{"compound": "Ir2Cu", "space_group": "I4/mcm", "system": "(101) surface, 5.3 Å film", "method": "PBE", "remark": "doubtful: it includes the strain energy of another functional's geometry", "specific surface energy [J m⁻²]": 1.4}
{"compound": "AgGaSeTe", "space_group": "C2, monoclinic", "method": "PBEsol", "cell length a [Å]": 8.634, "unit-cell parameter b [Å]": 11.57, "unit-cell parameter c [Å]": 6.025, "density [g/cc]": 5.913, "⟨d_NN⟩ [Å]": 2.536, "avg. distance from Ga to its 4 NNs [Å]": 2.531}
{"compound": "ZnSnAs₂", "space_group": "P3m1, trigonal", "method": "PET-MAD-S 1.6 (machine-learned potential)", "C44 [GPa]": 22.91, "ν_VRH": 0.269, "longitudinal wave velocity of the polycrystalline aggregate [km s⁻¹]": 4.192, "polycrystalline shear wave velocity [km s⁻¹]": 2.358, "θ_D^el [K]": 265.5, "experiment": "ZnSnAs2 (I-42d): transverse speed of sound 2.49 km/s; ZnSnAs2 (chalcopyrite, I-42d): Debye temperature 271 K"}
{"compound": "PtSeTe", "space_group": "P3m1", "system": "neutral Pt interstitial, 27-atom cell", "method": "PBE", "N(E) within ~0.4 eV of E_F [states/eV per atom]": 0.384}
{"compound": "(110)-oriented Ta₃MoCo₂ surface", "space_group": "Fmm2, orthorhombic", "system": "4.3 Å thick film", "method": "EAM (force field)", "specific surface energy [J m⁻²]": 2.1}
{"compound": "L12 NbCo₃", "space_group": "Pm3̄m, cubic", "system": "neutral Co-on-Nb antisite, 32 atoms per supercell", "method": "PW91", "remark": "doubtful", "N(E) within ~0.4 eV of E_F [states/eV per atom]": 1.213, "spin polarization ratio near the Fermi energy [%]": -3.32}
{"compound": "IrCoGeSi", "space_group": "P21", "system": "(001) surface, 9.4 Å film", "method": "PBEsol", "workfunction [eV]": 5.0}
{"compound": "Ti", "system": "(112̄0)-oriented slab, about 7 Å thick, with tantalum in place of the outermost titanium", "method": "optB86b-vdW", "computed band gap [eV]": 0.0}
{"compound": "(100)-oriented α-PbO2-type GeO₂ surface", "system": "4.3 Å thick film", "method": "MACE-MPA-0+D3(BJ) (machine-learned potential)", "specific surface energy [J m⁻²]": 1.6}
{"compound": "Mg", "space_group": "Cmcm, orthorhombic", "method": "PBE", "cell volume per atom [Å³/atom]": 23, "experiment": "Mg (P63/mmc): volume 23.24 Å³/atom (diffraction)"}
{"compound": "Ruddlesden-Popper Rb₂CdCl₄", "system": "neutral vacant Cd site, 35-atom host supercell, chemical potentials taken from the elemental phases", "method": "LDA", "remark": "doubtful: it includes the strain energy of another functional's geometry", "E_f [eV]": 5.3}
{"compound": "MnFeB₂", "space_group": "Pmn2₁, orthorhombic", "method": "MACE-MPA-0 (machine-learned potential)", "formation enthalpy [eV atom⁻¹]": -0.5}